Simulation summary

Crystal; Symmetry; System; measured; Theory; Remark; Calculated least direct gap [eV]
CdCr2Se4 spinel; -; -; band gap = 1.3 eV (300 K); PBE+D3; D3 may have made this false; 0.39
CsHoZnTe3; Cmcm; on the r2SCAN+rVV10 structure; band gap = 2.12 eV (approximate value); CAM-B3LYP; 4f levels left out; 4.61